mBEEF gives Al substituting for In in ZrIr2In [I4/mmm] (1 in 8) (remark: doubtful: it includes the strain energy of another functional's geometry) a ΔE$_{sub}$ of -1.37 eV. DFT-HSE06 predicts that P substituting for Te (site 2 of 4) in Pb3Sn2SeTe4 [Cm] (1 in 12) (remark: doubtful: it includes the strain energy of another functional's geometry) has a ΔE$_{sub}$ of 1.47 eV. Hartree-Fock gives La2SSe2 [Cmcm] an optical absorption threshold at 10 per micron of 8.132 eV, a reflectivity at 589 nm of 12.89 %, a refractive index at a wavelength of 589 nm of 2.120, a k (589 nm) of 0.000, a refractive index at a wavelength of 193 nm of 2.450 and a k (193 nm) of 0.000. DFT-r2SCAN gives Ba2PdGa2 [C2/m] (remark: doubtful: it includes the strain energy of another functional's geometry) a heat of formation of -0.53 eV atom⁻¹. MACE-MPA-0 (machine-learned potential) predicts that Mn$_3$V$_2$PtC$_2$ [Cm, no. 8] has a shear modulus (VRH average) of 84.15 GPa, a Young's modulus E in the Hill approximation of 222.8 GPa, a maximum zone-centre vibrational frequency of the computational cell of 521.7 cm^-1, a Poisson's ratio (Voigt–Reuss–Hill average) of 0.324, a polycrystalline longitudinal sound velocity of 5.872 km/s and a polycrystalline shear wave velocity of 2.997 km/s. DFT-HSE06 gives the BaBi$_3$ (111) surface [Pm$\bar{3}$m, no. 221] (5.8 Å thick layer) (remark: doubtful) a density of states within about 0.2 eV of the Fermi energy of 0.323 states/eV per atom. DFT-r2SCAN gives BaGaGeSb$_3$ [P2$_1$/m, no. 11] an atomic volume of 32.1 A^3/atom. DFT-PBEsol predicts that Cl$_{\mathrm{Pd}}^{0}$ in K$_2$PdF$_3$Cl [Amm2, no. 38] (28-atom cell, chemical potentials of the pure elements) has a formation energy of 2.39 eV. DFT-PBEsol predicts that SrRhPdP$_2$ [I$\bar{4}$m2, no. 119] has a heat of formation of -0.89 eV atom⁻¹. When Ba2In2O5 (Ima2) is measured, the optical gap is 2.94 eV (at an unstated temperature, by diffuse reflectance spectroscopy, on a polycrystal). DFT-r2SCAN gives Pb$_{\mathrm{In}}$ in barium indate [C2/c, no. 15] (1 of 8 replaced) a computed maximum gap around the Fermi energy of 0.235 eV and a computed energy gap between occupied and unoccupied states of 0.000 eV. DFT-r2SCAN gives BaPbHfZrO6 [F-43m] (remark: doubtful) an orientationally averaged effective hole mass (harmonic average) of 1.614 m₀. PBEsol+D3(BJ) predicts that Si substituting for Ga (site 3 of 8) in Ga8Se5S3 [P3m1] (4.17% Si) (remark: doubtful) has a net magnetic moment of the simulation cell (spin only) of 0.001 μB and a maximum local spin moment of 0.000 μB.